Simulation summary

[r²SCAN] SrLa2RuO6 [R-3], Cl substituting for O, 1 in 24: cell spin magnetic moment = 7 μB, largest local spin magnetic moment μ_spin = 1.333 μB
[HSE] intermetallic Zr₂Ni₂Sn [P4₂/mnm, no. 136], neutral Ni-site vacancy, 40-atom cell, from the pure elements (remark: doubtful: it includes the strain energy of another functional's geometry): E_form = 1.5 eV
[HLE16] Lu2SiO5 [P21/c], Se substituting for O (site 2 of 5), 1 in 20: computed max. energy gap near E_F = 5.291 eV, computed ε(lowest unoccupied) − ε(highest occupied) = 5.291 eV; vs measured: undoped Lu2SiO5 (C2/c): optical gap = 6.6 eV (8 K)
[PBEsol+SOC] U2SbN2 [I4/mmm]: net magnetic moment μ = 0.5 μ_B/atom